First-principles data

GGA-PBE predicts that In2GaSb3 (Imm2, orthorhombic) has a formation energy per atom of -0.13 eV atom⁻¹.

PBE+U predicts that Ba3Fe2WO9 (P63mc, hexagonal) has a formation energy per atom of -2.59 eV atom⁻¹.

DFT-LDA predicts that BaSrTi2O6 (P4mm) has a formation energy per atom of -3.57 eV atom⁻¹.

GGA-PBEsol predicts that CsLuC2O6 (C2/c, monoclinic) has a formation energy per atom of -2.21 eV atom⁻¹.

SevenNet-0 (machine-learned potential) predicts that 2H-SiGe has a formation energy per atom of 0.00 eV atom⁻¹.

GGA-PBE predicts that Re11MnC4 (Amm2, orthorhombic) has a formation energy per atom of 0.18 eV atom⁻¹.

SevenNet-0 (machine-learned potential) predicts that BiInO2S (I4mm) has a formation energy per atom of -1.02 eV atom⁻¹.

GGA-PBE predicts that Ni3Ga2Sn2 (Cm, monoclinic) has a formation energy per atom of -0.25 eV atom⁻¹.

LAK predicts that NbWV2O8 (Cmm2, orthorhombic) (remark: doubtful: it includes the strain energy of another functional's geometry) has a formation energy per atom of -2.63 eV atom⁻¹.

DFT-LDA gives TiAl (P-6m2, hexagonal) a formation energy per atom of -0.26 eV atom⁻¹. Measurements on TiAl (P4/mmm) find a formation enthalpy of -72.7 kJ/mol, or -0.377 eV per atom.

PET-OMAD-S (machine-learned potential) gives YScAl2P4 (R-3m, rhombohedral) a formation energy per atom of -0.93 eV atom⁻¹.

GGA-PBE gives HfTiSn2S8 (C2/m, monoclinic) a formation energy per atom of -0.83 eV atom⁻¹.

DFT-LDA predicts that Ni3Cu5 (P2/m, monoclinic) (remark: doubtful: it includes the strain energy of another functional's geometry) has a formation energy per atom of 0.06 eV atom⁻¹.

GGA-PBE predicts that In3GaP4 (R3m) (remark: doubtful: it includes the strain energy of another functional's geometry) has a formation energy per atom of -0.27 eV atom⁻¹.

GGA-PBEsol gives In3P2As (Cm, monoclinic) a formation energy per atom of -0.19 eV atom⁻¹.

GGA-PBE predicts that Li2PbGeSe4 (I-4, tetragonal) (remark: doubtful: it includes the strain energy of another functional's geometry) has a formation energy per atom of -0.67 eV atom⁻¹.